Calculated properties

- In2GaAsSb2 in P3m1, at 3 GPa: PET-OMat-S+D3(BJ) (machine-learned potential) (remark: without LO-TO splitting) highest-frequency Γ mode without LO–TO splitting 225 1/cm
- SrHfO₃ in P4/mbm, biaxial ε∥ = -1.5%, (110) plane: GGA-PBEsol V/N 13.2 Å^3/atom
- zinc blende MgTe: r²SCAN V/N 33.8 Å^3/atom; vs lab value: MgTe (P63mc): volume 33.00 Å³/atom (diffraction)
- Sn₂Ge₂SSe₃ in Pm, at p = 1 GPa: DFT-LDA computed Eg (direct) 0.732 eV
- Ba₂CaTi₃O₉ in P3̄m1: DFT-LDA conduction-band effective mass 0.55 m0
- Mg₂TiB₆ in C2/m, in the Mg₂MnB₆ lattice: r²SCAN density of states within about 0.2 eV of the Fermi energy 0.201 states/eV per atom
- MgZnSi2N4 in Pc, +2% biaxial strain in the (001) plane, other dimensions held: GGA-PBE (remark: doubtful) strain energy Es 10.82 meV/atom
- GeBiSbTe₄ in C2/m: GGA-PBEsol (remark: doubtful: the average over energy may be far from the value at the Fermi level itself, and can even change the other way) density of states within about 0.4 eV of the Fermi energy 0.435 states/eV per atom
- GaBAs₂ in R3m, in the GaBP₂ lattice: GGA-PBE (remark: doubtful: the gap is so narrow that the bands may be crossed or inverted) computed Eg (direct) 0.619 eV
- NiAl₇ in P6̄m2, biaxial ε∥ = +1.5%, (0001) plane: GGA-PBEsol density of states within about 0.2 eV of the Fermi energy 0.388 states/eV per atom, strain energy Es 3.544 meV/atom, average in-plane stress (tensile positive) 2.371 GPa
- Mg₂CdPI₂Cl in P4/mmm: PET-OMAD-S (machine-learned potential) lowest q = 0 optical phonon frequency ν_opt (minus sign if imaginary) -87.71 1/cm
- rhombohedral KNbO3 in R3m, at 6 GPa: GGA-PBEsol a-axis length 5.588 Å, unit-cell parameter c 6.852 Å, mass density 4.839 g/cm³, mean nearest-neighbour distance 2.075 Å, shortest bond length from Nb to its first coordination sphere 1.910 Å, largest Nb–ligand distance in the first coordination shell 2.049 Å; vs lab value: KNbO3 (orthorhombic, Amm2) at ambient pressure: density 4.617 g/cm³